Computed values

r²SCAN+U+rVV10 predicts that CoK3Br6 in P21/c, monoclinic has a volume of 31.6 Å³ per atom. r²SCAN+rVV10 gives ThNiI in C2/m, monoclinic a volume of 28.6 Å³ per atom. r2SCAN predicts that Fe4MoSc in F-43m, cubic has a volume of 13.7 Å³ per atom. r2SCAN predicts that ZrTa2Mn3 in P4/mmm has a volume of 14.7 Å³ per atom. r2SCAN gives SrIrInGa in R3m a volume of 24.2 Å³ per atom. r2SCAN predicts that Cu4Pd5Cr in P4/mmm, tetragonal has a volume of 13.5 Å³ per atom. r2SCAN predicts that Zr4Sc2C3S3 in C2/c, monoclinic has a volume of 15.4 Å³ per atom. r2SCAN gives CaLi4N2 in I41/amd, tetragonal a volume of 12.8 Å³ per atom. r2SCAN predicts that Ru3Y2Si in R-3m, rhombohedral has a volume of 17.3 Å³ per atom. r²SCAN+rVV10 predicts that BiSn4Te7 in P-3m1 has a volume of 32.4 Å³ per atom. r2SCAN predicts that Sn6RhCa2 in Amm2, orthorhombic has a volume of 26.9 Å³ per atom. r2SCAN predicts that Bi2Sr2O5 in Ima2, orthorhombic has a volume of 17.9 Å³ per atom. r²SCAN+rVV10 predicts that TaRbBr6 in F-43m, cubic has a volume of 35.4 Å³ per atom. r²SCAN+U predicts that dilithium cuprate in Immm, orthorhombic has a volume of 9.7 Å³ per atom. Experiment gives it a volume of 9.62 Å³/atom (diffraction). r2SCAN gives Pd2Ni2Ti3As4 in Pm, monoclinic a volume of 15.6 Å³ per atom. r²SCAN+rVV10 predicts that Ca5BaTe6 in C2/m, monoclinic has a volume of 33.8 Å³ per atom. r2SCAN gives Sn2MgCaBa in I-4m2, tetragonal a volume of 33.0 Å³ per atom. r2SCAN predicts that NH4ZrSnF7 in Pmna has a volume of 11.3 Å³ per atom. In experiments on it, the volume is 11.67 Å³/atom (diffraction). r²SCAN+U gives Pu2KBr8 in P-1, triclinic a volume of 36.9 Å³ per atom. r2SCAN gives Ga3Au5Sr2 in Ibam, orthorhombic a volume of 21.7 Å³ per atom. r²SCAN+rVV10 gives C18H16CoN6O2S2 in P-1, triclinic a volume of 10.2 Å³ per atom. Experimentally, it has a volume of 10.66 Å³/atom (173 K, diffraction). r2SCAN predicts that InZn2Pt9 in P4/mmm, tetragonal has a volume of 15.2 Å³ per atom. r2SCAN gives In2RhNi in P4/mmm, tetragonal a volume of 15.9 Å³ per atom. r²SCAN+U+rVV10 gives TlMnFe2Br8 in Cm a volume of 31.0 Å³ per atom.